Calculated properties

crystal, symmetry, method, bulk modulus [GPa], experiment
SiCH₃, P-3, r2SCAN+rVV10, 28, -
Bi₂Al₉CaSb₇Te, R3m, r²SCAN, 51, -
Lu₂Sc₂SiBiTe₂, R-3m, r²SCAN, 64, -
TlNbSe3, P212121, r2SCAN+rVV10, 35, -
LaSbSiO₆, P-6c2, r²SCAN, 165, -
Y₂Ca₃Te₂SeS₂, R3m, r²SCAN, 60, -
CeCmO₄, P4/nmm, r²SCAN, 178, -
Ga₃GeSbAs₂, Imm2, r²SCAN, 64, -
CaNa₃B₆C₆, P312, r²SCAN, 134, -
Ta₂Li₂TeO₉, R3c, r²SCAN, 170, -
Mg₂BaSi₂O₇, Pnma, r²SCAN, 63, -
NiTc₃Sc₂, R-3m, r²SCAN, 185, -
Ti₄Sc₂O₁₁, Cc, r²SCAN, 175, -
Rh2O3(II)-type diiron trioxide, Pbcn, r2SCAN+U, 215, "Fe2O3 (hematite, R-3c): bulk modulus = 207 GPa"
SnBaGePN₅, P2₁2₁2₁, r2SCAN+rVV10, 117, -
SnInSbO₆, P4₂nm, r²SCAN, 200, -
LuBO3, P-62c, r²SCAN, 112, -
ReTiC₂, P6₃/mmc, GGA-PBEsol, 339, -
iron orthovanadate, C2/m, r2SCAN+U, 140, FeVO4 (P2/c): bulk modulus = 174 GPa (high-pressure powder XRD)
Na₂Rb₂Se, R-3m, r²SCAN, 7, -
Sc₄SrO₆, Cmcm, r²SCAN, 159, -
LiMnCrO4, P4122, r2SCAN+U, 143, -
Cu₂La₃O₄Se₂, I4/mmm, r²SCAN, 60, -
Ga₂Ge₂O₇, P2/m, r²SCAN, 199, -